CoHfSi [F-43m], point defect Zr(Hf), sublattice concentration 1/8 by DFT (PBEsol) → lattice constant a 5.725 Å, mean distance from the doped site to its 4 nearest neighbours 2.485 Å, change in volume per atom 0.169 %
Bi3SbSeTe5 [Cm] by DFT (PBE) → lattice constant a 21.50 Å, lattice constant b 4.368 Å, lattice constant c 7.575 Å, density 6.885 g/cm³, mean distance to the nearest neighbour 3.039 Å, β of the conventional cell 96.43 °
CrNaSe2 [R-3m], point defect Mg(Na), sublattice concentration 1/7 by DFT (r2SCAN) → lattice constant a 3.779 Å, lattice constant c 19.78 Å, mean distance from the doped site to its 6 nearest neighbours 2.824 Å, change in volume per atom -1.238 %
zinc-blende beryllium selenide [F-43m] by DFT-LDA → lattice constant a 5.093 Å, density 4.424 g/cm³, mean distance to the nearest neighbour 2.205 Å, mean distance from Se to its 4 nearest neighbours 2.205 Å; vs measured: a = 5.139 Å (sphalerite, 298 K), density = 4.315 g/cm³ (sphalerite)
N4NbTi2V [Pmmm], point defect H(N) (next to 2 Nb and 4 Ti), doped with 12.5% hydrogen by DFT (r2SCAN) → lattice constant a 3.009 Å, lattice constant b 4.211 Å, lattice constant c 6.014 Å, mean distance from the doped site to its 6 nearest neighbours 2.117 Å, change in volume per atom -1.255 %
GeMoSi3W [P4mm] by DFT (PBEsol) → lattice constant a 3.224 Å, lattice constant c 7.918 Å, density 8.809 g/cm³, mean distance to the nearest neighbour 2.595 Å, shortest distance between two atoms 2.563 Å
ordered Ge2.5Si0.5N4 [I-4], point defect C(N) (next to 3 Ge), sublattice concentration 1/16 by DFT (PBEsol) → lattice constant a 6.799 Å, lattice constant c 6.736 Å, mean distance from the doped site to its 3 nearest neighbours 1.889 Å, change in volume per atom 1.045 %
alpha-tungstic oxide [P4/ncc] by DFT (PBEsol) → lattice constant a 5.249 Å, lattice constant c 7.871 Å; vs measured: a = 5.288, c = 7.863 Å (diffraction)